First-principles data

4H-SiC, -1.2% biaxial strain parallel to (0001) by DFT (PBE) => volume per atom 10.3 Å³ per atom [measured: unstrained SiC (R3m): volume = 10.36 Å³/atom (diffraction)]